formula, space group, case, theory, remark, volume [Å³ per atom], lab value
TiSiC2, "R3m, rhombohedral", -, PBEsol, -, 11.6, -
Na3ScCl6, R3, -, PBEsol+SOC, -, 24.4, -
ordered Sc0.75Al0.25N, "C2/m, monoclinic", -, SevenNet-0 (machine-learned potential), -, 10.7, -
Ca4Ir2NiPtN4, Fmmm, -, PET-OMat-S (machine-learned potential), -, 16.5, -
Pb4CdTe5, I4/mmm, -2% biaxial strain in the (001) plane, r²SCAN, -, 32.4, -
C42H24N16S2, "P-1, triclinic", -, r2SCAN+rVV10, -, 11.0, -
Sn2O, "P42/mnm, tetragonal", -, rMS-RPBEl, -, 21.0, -
La3MnAlS7, "P63, hexagonal", opposite spins on successive (0001) layers, PBEsol, -, 21.9, -
SrCaCuP2, "Cmc21, orthorhombic", -, PBEsol, -, 21.9, -
TiAu4, "Pnma, orthorhombic", -, PBEsol, -, 16.6, -
RhPt2AlGa, Cmmm, -1.2% biaxial strain in the (100) plane, r²SCAN, -, 14.5, -
CuPt4Ni3, "I4/mmm, tetragonal", -, r²SCAN, -, 13.2, -
Fe2CoNi2Ir7, "Cmm2, orthorhombic", -, HSE06, doubtful, 13.4, -
TiNbRh6In4, "Pmmm, orthorhombic", -, PBEsol, doubtful: it relaxed to a cell whose proportions differ from the given one's by over 8%, 16.0, -
Föppl-structure LiO, -, -, MS1, -, 7.9, volume 8.47 Å³/atom (diffraction)
Ca5Ga2P4, Cmce, at 4 GPa, r²SCAN, -, 24.8, -
Ag5Au2, "C2/m, monoclinic", -2% (100) biaxial strain, PBEsol, -, 16.5, -
Zr4TiAl3, Fmmm, -, optPBE-vdW, doubtful, 19.7, -
CuMoO4, "P2/c, monoclinic", -, SevenNet-l3i5 (machine-learned potential), -, 11.4, CuMoO4 (P-1): volume 11.13 Å³/atom (diffraction)
K2InH5, "P4/mmm, tetragonal", -, PET-OMat-S (machine-learned potential), -, 18.3, -
Zr3Fe2Cu, Cmmm, -, PBEsol, -, 15.8, -
HfSnPtS6, "P-31c, trigonal", -, SCAN+rVV10, -, 21.9, -
CsCl-type CsBr, -, -0.8% (110) biaxial strain, LDA, -, 35.0, -
Cu2GeO3, "Cc, monoclinic", -, PBEsol, -, 12.2, -